Cd₃Hg₂Se₆Zn [P3m1], constrained to the Cd₃Hg₂ZnS₆ lattice by PBEsol (remark: doubtful: the gap is so narrow that the bands may be crossed or inverted) => calculated minimum direct energy gap 0.036 eV
Au₈Rh [I4/mmm], ε_[001] = +3%, uniaxial by r2SCAN => avg. transverse strain εT -1.252 %
LaOs2Ga2C [P4/mmm] by PET-OMAD-S (machine-learned potential) => volume per atom 15.8 A^3/atom
MnP-type MoAs [Pnma], +2% biaxial strain in the (001) plane, other dimensions held by MS1 => N(E) within ~0.2 eV of EF 0.572 states/eV per atom
CoPt2Ni9 [P4/mmm], -0.8% uniaxial strain along [100] by SevenNet-0 (machine-learned potential) => volume per atom 11.7 A^3/atom
MgInH5 [Immm] by MS0 => ΔHf 0.07 eV atom⁻¹
Pb₂S₄SnZn [Pm], 4 GPa by LDA => average electron effective mass 0.42 m0
Ta3W2Mo3 [Imm2] by N12 => calculated band-gap energy 0.00 eV
BaBi₂Pd [Cmcm], constrained to the BaPdSb₂ lattice by r2SCAN => N(E) within ~0.2 eV of EF 0.280 states/eV per atom
B₂MgO₄ [I4/m] by r2SCAN+D3(BJ) => average electron effective mass 0.62 m0
ZnGeAs2 [Fdd2] by r2SCAN => volume per atom 22.5 A^3/atom [measured: ZnGeAs2 (I-42d): volume 22.40 Å³/atom (diffraction)]
Co₂Pt [Fd3̄m] by PBEsol => elastic modulus C44 97.07 GPa, maximum local spin moment 1.773 Bohr magnetons, Poisson's ratio (Hill) 0.349, longitudinal wave velocity of the polycrystalline aggregate 4.986 km/s, shear sound speed (polycrystalline) 2.399 km/s, Debye characteristic temperature from elastic data 350.4 K
SnGe3Pb6 [I-4m2], -3% biaxial strain in the (001) plane by PET-MAD-S 1.6 (machine-learned potential) => E_strained − E_unstrained 10.14 meV/atom, mean biaxial stress (tension positive) -1.524 GPa
Nb6GaBi [Pm-3] by PBEsol (remark: without LO-TO splitting) => highest-frequency Γ mode without LO–TO splitting 197 1/cm
Hf2CoNiSi4 [Pm] by SevenNet-l3i5 (machine-learned potential) => ΔHf -0.61 eV atom⁻¹
Ag₅Ta [P4/mmm] by PBEsol => N(E) within ~0.2 eV of EF 0.556 states/eV per atom
PbCdTe2 [C2/m] by SevenNet-0 (machine-learned potential) => lowest zone-center optical phonon frequency (negative if imaginary) 10.41 1/cm
ZrSi5Ge6 [C222] by PET-OMat-S (machine-learned potential) => volume per atom 23.4 A^3/atom
MoPtSe₃Te [Cm], 1.5 GPa by TM => N(E) within ~0.2 eV of EF 0.670 states/eV per atom
Au₃Ga₆Pd [P3m1], 16 GPa by r2SCAN => unit cell dimension a 3.842 Å, lattice constant c 12.75 Å, crystallographic density Dx 11.37 g/cc, average nearest-neighbour interatomic distance 2.500 Å, shortest bond length from Pd to its first coordination sphere 2.446 Å, largest Pd–ligand distance in the first coordination shell 2.653 Å
Co₂FeNb [P4/mmm] by r2SCAN (remark: not the ground state; doubtful: it relaxed to a cell whose proportions differ from the given one's by over 8%) => N(E) within ~0.2 eV of EF 0.513 states/eV per atom, average electron speed at the Fermi level 3.794 10⁵ m/s, spin polarization near the Fermi level -1.85 %, Voigt–Reuss–Hill shear modulus 87.59 GPa, Young's modulus (Voigt–Reuss–Hill average) 227.3 GPa, elastic modulus C11 258.0 GPa
CCsN [Pmmn] by HSE06 (remark: doubtful) => directionally averaged hole effective mass (harmonic mean) 2.335 m0
CrFe₂Ni₅ [I4/mmm], -3% biaxial strain parallel to (001) by PBEsol+DMFT => max. long-lived d moment (PM state) 1.775 Bohr magnetons, largest unscreened (instantaneous) d-shell local moment 2.327 Bohr magnetons
Cd₆MgS₈Zn [P4̄2m], 1 GPa by r2SCAN => calculated band-gap energy 1.96 eV